First-principles data

We ran HSE06@PBE on a 2D sheet of ordered In₀.₅Ga₀.₅Se (space group #8) (2 monolayers) (remark: doubtful) and found that its electron affinity (EA) is 3.5 eV.

We ran GGA-PBE on the (11-20) surface of ZnSiP2 (space group R3m) (3.8 Å film) and found that its electron affinity (EA) is 4.3 eV.

We ran GGA-PBE on the (100) rutile TiO₂ surface (thickness t = 4.6 Å) and found that its electron affinity (EA) is 4.8 eV. In the lab, TiO2 (rutile, P42/mnm) shows an electron affinity of 3.9 eV (approximate).

When a 2D sheet of Ga1 Se1 is calculated with WC, the electron affinity (EA) is 3.5 eV.

When the (010) Cs1 Ga1 Se3 surface (space group #14) (thickness t = 12.8 Å) is calculated with PBE0@PBE, the electron affinity (EA) is 1.7 eV.

When a 2D sheet of ordered W₀.₅Mo₀.₅O₃ (space group #6) (1 monolayer) is calculated with r²SCAN (remark: doubtful), the electron affinity (EA) is 7.6 eV.

When a 2D sheet of Bi1 Sb3 Se3 Te3 (space group #8) (1 monolayer) is calculated with PBE+D3 (remark: doubtful), the electron affinity (EA) is 4.9 eV.

We ran LAK on the (001) H1 Li4 N1 surface (space group #88) (thickness t = 4.9 Å) and found that its electron affinity (EA) is 1.5 eV.

We ran PBE+D3(BJ) on the (0001) α-quartz SiO₂ surface (space group #154) (thickness t = 7.4 Å) and found that its electron affinity (EA) is 5.0 eV. In the lab, SiO2 (phase not stated) shows an electron affinity of 0.9 eV.

We ran PBE+D3(BJ) on a 2D sheet of ordered In₀.₅Ga₀.₅Se₀.₅Te₀.₅ (space group #156) (1 monolayer) (remark: doubtful) and found that its electron affinity (EA) is 4.5 eV.

When the (110) zinc-blende GaAs surface (thickness t = 14.2 Å) is calculated with r²SCAN, the electron affinity (EA) is 4.1 eV. When it is measured, the electron affinity is 4.07 eV (single crystal, (110) face, photoelectric threshold minus gap).

We ran GGA-PBEsol on the (010) M'-YTaO₄ surface (thickness t = 16.3 Å) and found that its electron affinity (EA) is 3.5 eV.

When a 2D sheet of As1 Ge5 P5 Si1 (space group #8) (3 monolayers) is calculated with HSE06@PBE (remark: doubtful), the electron affinity (EA) is 4.1 eV.

We ran GGA-PBE on the (11-20) surface of BaTaSbO6 (space group P312) (10.7 Å film) and found that its electron affinity (EA) is 4.6 eV.

When a 2D sheet of ordered PtSe₀.₅S₁.₅ is calculated with GGA-PBEsol (remark: doubtful), the electron affinity (EA) is 4.8 eV.

When the (010) surface of GaAlAs2 (space group Pmc21) (13.8 Å film) is calculated with PBE0@PBE, the electron affinity (EA) is 3.3 eV.

When the (10-10) surface of hexagonal-diamond Ge (space group P63/mmc) (3.5 Å film, hydrogen-capped) is calculated with GGA-PBEsol, the electron affinity (EA) is 3.4 eV.

We ran PBE+D3(BJ) on a sheet of BiSbSeTe2 (space group C2/m) (1 layer) and found that its electron affinity (EA) is 4.4 eV.

We ran HSEsol on the (112̄0) ordered Cd₀.₅Hg₀.₅S₀.₅Se₀.₅ surface (space group #160) (thickness t = 4.2 Å) and found that its electron affinity (EA) is 3.7 eV.

We ran GGA-PBE on a sheet of GeSb2Te4 (remark: doubtful) and found that its electron affinity (EA) is 4.3 eV.

When the (001) Ag1 Ba1 O2 surface (space group #63) (thickness t = 4.4 Å) is calculated with GGA-PBE, the electron affinity (EA) is 4.0 eV.

We ran WC on the (110) zinc-blende AlP surface (thickness t = 17.5 Å) and found that its electron affinity (EA) is 4.5 eV.

When the (010) Ag2 Se1 surface (space group #63) (thickness t = 11.6 Å) is calculated with GGA-PBEsol, the electron affinity (EA) is 4.4 eV.

When the (110) B1 Li1 O2 surface (space group #122) (thickness t = 7.4 Å) is calculated with PBEsol+D3, the electron affinity (EA) is 0.6 eV.

When the (112̄0) Al2 As2 Ga1 P1 surface (space group #156) (thickness t = 4.0 Å) is calculated with HSE06@PBE, the electron affinity (EA) is 3.4 eV.

We ran GGA-PBEsol on the (110) cubic InP surface (space group #216) (thickness t = 16.7 Å) and found that its electron affinity (EA) is 4.2 eV. Experiment gives the (110) surface of InP (F-43m) an electron affinity of 4.4 eV ((110) face, derived from the photoelectric threshold).

We ran LDA on the (11-20) surface of Pb2PF (space group R-3m) (8.3 Å film) and found that its electron affinity (EA) is 4.0 eV.

We ran r²SCAN on the (11-20) surface of CdZnTe2 (space group P3m1) (6.6 Å film) and found that its electron affinity (EA) is 3.4 eV.

When a 2D sheet of H6 Na2 O6 Sn1 (space group #148) (1 monolayer) is calculated with LDA, the electron affinity (EA) is 2.4 eV.

When the (0001) surface of GdCl3 (space group P63/m) (4.1 Å film) is calculated with GGA-PBE, the electron affinity (EA) is 5.6 eV.

When a sheet of Janus SnSSe (space group P3m1) (1 layer) is calculated with PBE+D3(BJ) (remark: doubtful), the electron affinity (EA) is 5.4 eV.

We ran GGA-PBEsol on a 2D sheet of Al1 Ga4 In7 Se10 Te2 (remark: doubtful) and found that its electron affinity (EA) is 4.3 eV.